Simulation summary

We ran HSE06 on ZrVGe (I4/mmm) and found that its electronic density of states near the Fermi level (within about 0.2 eV) is 0.368 states/eV per atom. When Ba2AgP (R3m) is calculated with PBEsol, the volume is 36.4 Å³ per atom. When InYAuAg (F4̄3m) is calculated with HSEsol, the electronic density of states near the Fermi level (within about 0.2 eV) is 0.284 states/eV per atom. When L12 VRh₃ is calculated with AM05, the formation energy per atom is -0.40 eV atom⁻¹. We ran GLLB-SC on CaSrNF (R3m) and found that its calculated E_gap is 4.24 eV. We ran HSE06 on CsK4CuO2S (P4/mmm) and found that its calculated minimum direct band gap is 2.686 eV. When BaIr₂Cd (R3̄m) is calculated with PBEsol (remark: doubtful), the average Fermi velocity is 2.990 10⁵ m/s. We ran PET-OMat-S (machine-learned potential) on Mg₂BeCd₃Te₆ (P3m1) and found that its formation energy per atom is -0.53 eV atom⁻¹. When HgZn₂CdTe₄ (Pm) is calculated with PET-MAD-S 1.6 (machine-learned potential), the formation energy per atom is -0.49 eV atom⁻¹. When BaCa3ZnAg (Imm2) is calculated with PBEsol, the formation energy per atom is -0.15 eV atom⁻¹. We ran HSE06 on Pt₆AgSb (Fm3̄m) (lattice parameters set to Pt₆CuSb values) and found that its calculated E_gap is 0.00 eV. When Ta₂P₃ (P6̄m2) is calculated with r2SCAN, the electronic density of states near the Fermi level (within about 0.2 eV) is 0.612 states/eV per atom. We ran r2SCAN on Ti₄C₂AsP (P6̄m2) and found that its ρ is 5.157 g/cm^3, its average nearest-neighbour interatomic distance is 2.269 Å, its unit-cell parameter a is 3.200 Å, its unit-cell parameter c is 11.66 Å and its mean distance between the arsenic site and the 12 closest atoms is 2.907 Å. When KTaO₃ (R3̄) is calculated with WC (remark: doubtful: it includes the strain energy of another functional's geometry), the structural energy difference relative to the Pm3̄m form is 44.50 meV per atom. We ran HSE06 on PbIn₄P₄Se (R3m) and found that its calculated E_gap is 0.86 eV. We ran GFN1-xTB (tight binding) on Pt (Fm-3m) and found that its volume is 17.3 Å³ per atom. When it is measured, the volume is 15.09 Å³/atom (diffraction). When NiS₆F₂ (C2/m) is calculated with rVV10, the formation energy per atom is -0.61 eV atom⁻¹. We ran PBEsol on ZnHg3S2Te2 (R3m) and found that its volume is 28.2 Å³ per atom. We ran PBEsol on La2PdCu (Amm2) and found that its softest optical mode frequency at q = 0 (negative if unstable) is 71.57 1/cm. We ran AM05 on cubic Fe₃O₄ (at 20 gigapascals) (remark: doubtful: the run may have ended in a false, metastable or unconverged electronic or spin state) and found that its maximum spin magnetic moment on a single atom is 3.218 μB. As measured, Fe3O4 (Fd-3m) at ambient pressure has an ordered moment of 3.82 μB (single crystal, for Fe, 298 K, A (tetrahedral) site, 1.2% Ti, room temperature uncertain). When chalcopyrite ZnSnAs₂ (ε_biax = +1% in the (001) plane, all other strains zero) is calculated with GW (G0W0@HSE06), the calculated minimum direct band gap is 0.629 eV. When unstrained ZnSnAs2 (I-42d) is measured, the band gap is 0.7 eV. When BeHg₂ZnTe₄ (R3m) is calculated with HSE06, the volume is 30.4 Å³ per atom. When CdZnO2 (P-4m2) (on the lattice of MgZnO2) is calculated with PBEsol0+SOC, the calculated E_gap is 2.16 eV. When beta-Si₃N₄ (ε_[0001] = -1%, uniaxial) is calculated with r2SCAN, the unit-cell parameter a is 7.619 Å, the unit-cell parameter c is 2.877 Å, the ρ is 3.221 g/cm^3, the average nearest-neighbour interatomic distance is 1.729 Å, the shortest bond length from Si to its first coordination sphere is 1.729 Å and the longest Si–neighbour distance in the first coordination sphere is 1.734 Å. As measured, unstrained Si3N4 (P63/m) has a density of 3.2 g/cm³ (ceramic, hot-pressed, >95% Si3N4). As measured, unstrained Si3N4 (β, P63/m) has a = 7.59, c = 2.9 Å. We ran PBEsol on MoCo (P4/mmm) and found that its softest optical mode frequency at q = 0 (negative if unstable) is 181.4 1/cm. We ran HSE06 on cubic perovskite BaMoO3 (Pm-3m) (-0.5% uniaxial strain along [001]) and found that its volume is 12.9 Å³ per atom. When ScGaAlN₃ (P3m1) is calculated with PBEsol, the incompressibility is 231 GPa. We ran HSE06 on KMg₄Sb₃ (R3̄m) and found that its calculated minimum direct band gap is 1.363 eV. When Sc₃In₃Al₂N₈ (P2/m) is calculated with PBEsol (remark: without LO-TO splitting), the highest-frequency Γ mode without LO–TO splitting is 655 1/cm. We ran PBEsol on V4Cu2CN (P-3m1) and found that its electronic density of states near the Fermi level (within about 0.2 eV) is 0.757 states/eV per atom, its Voigt–Reuss–Hill shear modulus is 80.26 GPa, its modulus of elasticity (Hill average) is 212.1 GPa, its elastic stiffness coefficient c11 is 335.9 GPa, its elastic stiffness coefficient c12 is 140.5 GPa and its elastic stiffness coefficient c13 is 130.8 GPa. When TaPd₂P₂ (P3̄m1) is calculated with PET-OMat-S (machine-learned potential), the Voigt–Reuss–Hill shear modulus is 52.42 GPa, the modulus of elasticity (Hill average) is 142.4 GPa, the elastic stiffness coefficient c11 is 240.5 GPa, the elastic stiffness coefficient c12 is 143.0 GPa, the elastic stiffness coefficient c13 is 136.9 GPa and the elastic stiffness coefficient c33 is 199.7 GPa. When GaAl₃BAs₅ (R3m) (ε_biax = -2.25% in the (0001) plane, all other strains zero) is calculated with HSE06, the average nearest-neighbour interatomic distance is 2.306 Å, the shortest bond length from Ga to its first coordination sphere is 2.376 Å and the longest Ga–neighbour distance in the first coordination sphere is 2.418 Å.